Computed values

Q: What does r2SCAN give for La2Ni4InSi3 in P-4m2 (-1.5% uniaxial strain along [100])?
A: The N(E) within ~0.2 eV of EF is 0.656 states/eV per atom, the strain energy Es is 1.721 meV/atom and the σ (uniaxial, tension positive) is -1.953 GPa.

Q: What does PET-MAD-S 1.6 (machine-learned potential) give for LaB4C4 in No. 187 (+2.4% biaxial strain parallel to (0001), zero out-of-plane strain)?
A: The strain energy Es is 23.06 meV/atom and the average in-plane stress (tensile positive) is 11.31 GPa.

Task: estimate the PBEsol result for Co5Pd2 in No. 71 (spin polarization neglected).
Answer: cell volume per atom 11.3 Å^3/atom

Q: What does r2SCAN give for Zr2V3Cr in R-3m?
A: The a-axis length is 5.348 Å, the c lattice constant is 11.70 Å, the density ρ is 6.657 g/cm³ and the mean nearest-neighbour (NN) spacing is 2.614 Å.

Task: estimate the PBEsol result for HfZrO4 in P-4m2 (-1.2% biaxial strain in the (001) plane).
Answer: calculated band-gap energy 4.28 eV

Q: What does RS-DDH give for NO2 in No. 2 (under an applied pressure of 3 GPa)?
A: The calculated band-gap energy is 5.88 eV.

Task: estimate the PBEsol result for K2Ga2As3 in No. 14.
Answer: cell volume per atom 25.7 Å^3/atom
Experiment gives K2Ga2As3 (P21/c) a volume of 25.95 Å³/atom (diffraction).

Q: What does PBEsol give for Ag3Ni3Al in R3m?
A: The cell volume per atom is 13.6 Å^3/atom.

Task: estimate the GW (G₀W₀@PBE) result for Au2HgSiS3Se in Cm.
Answer: calculated band-gap energy 0.86 eV

Q: What does HSE06+D3 give for SrPbBi4O8 in No. 8?
A: The calculated band-gap energy is 3.18 eV.

Task: estimate the r2SCAN result for HfTiAs in No. 189.
Answer: density ρ 9.686 g/cm³, mean nearest-neighbour (NN) spacing 2.652 Å, a-axis length 6.952 Å, c lattice constant 3.702 Å and As-site bond length averaged over the 9 nearest neighbours 2.716 Å

Task: estimate the r2SCAN+D3(BJ) result for SeS2 in No. 164.
Answer: density ρ 3.768 g/cm³, mean nearest-neighbour (NN) spacing 2.512 Å, a-axis length 3.538 Å, c lattice constant 5.818 Å and shortest distance between selenium and a neighbouring atom 2.512 Å

Task: estimate the HSE06+D3(BJ) result for Hf3S3Se2Te in P3m1 (remark: doubtful: it includes the strain energy of another functional's geometry).
Answer: formation energy from the elements -1.59 eV/atom

Q: What does r2SCAN give for ordered In0.625Ga0.25Al0.125N in No. 156 ([1-100]–[11-20] shear strain: +2.25%)?
A: The strain energy Es is 1.531 meV/atom and the shear stress τ is 1.562 GPa.

Q: What does PBEsol give for AuZn8 in No. 139?
A: The cell volume per atom is 14.3 Å^3/atom.

Task: estimate the r2SCAN result for Nb4Pt2In5 in No. 10.
Answer: cell volume per atom 19.1 Å^3/atom

Q: What does PET-OMat-S (machine-learned potential) give for Hf4ZrCo5 in P4/mmm?
A: The elastic stiffness constant C44 is 52.23 GPa, the νH is 0.321, the aggregate compressional wave velocity VP is 4.311 km/s, the polycrystalline shear wave velocity is 2.215 km/s and the Debye characteristic temperature from elastic data is 294.1 K.

Task: estimate the LDA result for Co4Pt5Cd in No. 123 (remark: without LO-TO splitting).
Answer: highest optical phonon frequency at Γ 271 cm^-1

Task: estimate the MEAM (force field) result for FeCo15Ni4 in No. 123.
Answer: modulus of rigidity (Hill average) 94.49 GPa, aggregate Young's modulus Y (VRH) 246.5 GPa, elastic stiffness constant C11 300.4 GPa, elastic stiffness constant C12 166.6 GPa, elastic stiffness constant C13 164.1 GPa and elastic stiffness constant C33 301.4 GPa

Q: What does PET-MAD-S 1.6 (machine-learned potential) give for ZnBe2S3 in No. 9?
A: The cell volume per atom is 16.0 Å^3/atom.

Task: estimate the HSE06 result for NbW2MoTe8 in P3m1 (remark: doubtful: it includes the strain energy of another functional's geometry).
Answer: formation energy from the elements -0.27 eV/atom

Q: What does HSE06 give for HgTl2PbBr4 in No. 12 (biaxial ε∥ = -1.5%, (100) plane)?
A: The calculated lowest direct band-gap energy E_dir is 2.901 eV.

Task: estimate the rVV10 result for ordered WS0.5Se1.5 in No. 25.
Answer: cell volume per atom 20.7 Å^3/atom

Q: What does HSEsol give for LiMgLa2Rh2Si4 in No. 21?
A: The calculated band-gap energy is 0.00 eV.

Task: estimate the PET-OMAD-S (machine-learned potential) result for Hf3SiC in No. 63 (-2.4% biaxial strain parallel to (001), zero out-of-plane strain).
Answer: strain energy Es 20.89 meV/atom and average in-plane stress (tensile positive) -9.145 GPa

Task: estimate the rVV10 result for CCl3F3Si in No. 12 (under an applied pressure of 3 GPa).
Answer: electron effective mass 1.83 m0

Task: estimate the LDA result for VCo2Sn in Fm-3m.
Answer: N(E) within ~0.2 eV of EF 1.484 states/eV per atom, average band velocity magnitude at EF 1.453 10⁵ m/s, spin polarisation of the electronic states near the Fermi level 13.39 % and maximum atom-resolved spin moment 0.852 μ_B

Q: What does HSE06+D3(BJ) give for As4SO7 in No. 2 (under an applied pressure of 1.5 GPa)?
A: The calculated band-gap energy is 3.92 eV.

Q: What does HSE06 give for ordered Mg0.25Cd0.25Hg0.5Se in No. 156?
A: The calculated lowest direct band-gap energy E_dir is 0.588 eV.

Q: What does PBEsol give for LaAuPb in No. 186 ([1-100]–[0001] shear strain: +0.75%)?
A: The lowest zone-centre optic mode frequency (negative when imaginary) is 55.55 cm^-1.

Task: estimate the TM result for MoRh2 in I4/mmm.
Answer: N(E) within ~0.2 eV of EF 0.827 states/eV per atom and average band velocity magnitude at EF 5.195 10⁵ m/s

Q: What does r2SCAN give for RuCu2Pt2Pd4 in No. 44?
A: The N(E) within ~0.2 eV of EF is 0.683 states/eV per atom, the spin polarisation of the electronic states near the Fermi level is -1.01 % and the maximum atom-resolved spin moment is 2.131 μ_B.